{"compound": "Ba₂HfO₄", "space_group": "I4/mmm, #139", "method": "PBE", "mean atomic volume [Å³ per atom]": 17.0}
{"compound": "RbTlNi₃S₄", "space_group": "Fmm2, #42", "method": "r2SCAN+rVV10", "mean atomic volume [Å³ per atom]": 21.2}
{"compound": "K₂CoTiO₄", "space_group": "I4̄, #82", "method": "r2SCAN+U", "mean atomic volume [Å³ per atom]": 15.8}
{"compound": "FeO(OH)", "space_group": "Pnma, #62", "method": "r2SCAN+U", "mean atomic volume [Å³ per atom]": 10.3, "observed": "volume 8.63 Å³/atom (273 K, diffraction)"}
{"compound": "La₂Ni₂O₅", "space_group": "P4/mmm, #123", "method": "r2SCAN+U", "mean atomic volume [Å³ per atom]": 12.4}
{"compound": "Cu₂ZnO₃", "space_group": "I4̄m2, #119", "method": "r2SCAN", "mean atomic volume [Å³ per atom]": 11.1}
{"compound": "Mn2CrTaO6", "space_group": "R3", "method": "r2SCAN+U", "mean atomic volume [Å³ per atom]": 11.2}
{"compound": "defect chalcopyrite ZnGa₂Se₄", "space_group": "I4̄, #82", "method": "r2SCANh", "mean atomic volume [Å³ per atom]": 24.1}
{"compound": "K₂MnSe₂", "space_group": "Ibam, #72", "method": "r2SCAN+rVV10", "mean atomic volume [Å³ per atom]": 29.3, "observed": "volume 30.44 Å³/atom (diffraction)"}
{"compound": "MnTiBr5", "space_group": "C2/m", "method": "r2SCAN+U+rVV10", "mean atomic volume [Å³ per atom]": 28.0}
{"compound": "BaFe₂AsP", "space_group": "I4mm, #107", "method": "r2SCAN", "mean atomic volume [Å³ per atom]": 20.4}
{"compound": "RbFeTe₂", "space_group": "C2/m, #12", "method": "r2SCAN+rVV10", "mean atomic volume [Å³ per atom]": 34.3}
{"compound": "Nb₃Si", "space_group": "I4̄, #82", "method": "r2SCAN", "mean atomic volume [Å³ per atom]": 17.0, "observed": "Nb3Si (Pm-3m): volume 18.79 Å³/atom (diffraction)"}
{"compound": "LiCo₆Ge₆", "space_group": "P6/mmm, #191", "method": "r2SCAN", "mean atomic volume [Å³ per atom]": 12.6, "observed": "volume 13.12 Å³/atom (diffraction)"}
{"compound": "NiPd3", "space_group": "Pm-3m", "method": "r2SCAN", "mean atomic volume [Å³ per atom]": 14.0}
{"compound": "Sr₂ZnSb₂", "space_group": "Pmma, #51", "method": "r2SCAN+rVV10", "mean atomic volume [Å³ per atom]": 31.6}
{"compound": "ZnSe·2H2O", "space_group": "Pmn21", "method": "r2SCAN+D4", "mean atomic volume [Å³ per atom]": 12.5}
{"compound": "Lu(OH)Cl2", "space_group": "P-1", "method": "r2SCAN+D4", "mean atomic volume [Å³ per atom]": 20.4}
{"compound": "La₂MgSn₂", "space_group": "P4/mbm, #127", "method": "r2SCAN", "mean atomic volume [Å³ per atom]": 30.4}
{"compound": "CaFeAs2", "space_group": "P-1", "method": "r2SCAN", "mean atomic volume [Å³ per atom]": 20.1}
{"compound": "RbF", "space_group": "I4₁md, #109", "method": "r2SCAN+rVV10", "mean atomic volume [Å³ per atom]": 21.3, "observed": "RbF (Fm-3m): volume 22.43 Å³/atom (diffraction)"}
{"compound": "Heusler Co₂TiAl", "space_group": "Fm3̄m, #225", "method": "r2SCAN", "mean atomic volume [Å³ per atom]": 12.3}
{"compound": "As₂Te₃", "space_group": "R3c, #161", "method": "rev-vdW-DF2", "mean atomic volume [Å³ per atom]": 32.9, "observed": "As2Te3 (C2/m): volume 28.25 Å³/atom (diffraction)"}
{"compound": "body-centered cubic As", "method": "r2SCAN+rVV10", "mean atomic volume [Å³ per atom]": 18.6, "observed": "As (R-3m): volume 21.53 Å³/atom (diffraction)"}
{"compound": "W₃BP₂", "space_group": "Amm2, #38", "method": "PBE", "mean atomic volume [Å³ per atom]": 13.3}
{"compound": "Fe₃Ir", "space_group": "R3̄m, #166", "method": "r2SCAN", "mean atomic volume [Å³ per atom]": 12.8}
{"compound": "Ti₃MoC₂Se₂", "space_group": "P6₃mc, #186", "system": "ISPIN = 1", "method": "PBE", "mean atomic volume [Å³ per atom]": 13.6}
{"compound": "Tl₄Ag₂Se₃", "space_group": "C2/m, #12", "method": "r2SCAN", "mean atomic volume [Å³ per atom]": 27.8}
{"compound": "La3CrN5", "space_group": "I4/mcm", "method": "r2SCAN", "mean atomic volume [Å³ per atom]": 14.8}
{"compound": "LaTaO₄", "space_group": "P2/c, #13", "method": "PBE", "mean atomic volume [Å³ per atom]": 14.1, "observed": "LaTaO4 (Cmc21): volume 13.63 Å³/atom (diffraction)"}
{"compound": "Li₄OsO₅", "space_group": "I4/m, #87", "method": "r2SCAN", "mean atomic volume [Å³ per atom]": 8.6}
{"compound": "MgMnH₃", "space_group": "Pm3̄m, #221", "method": "r2SCAN", "mean atomic volume [Å³ per atom]": 7.2}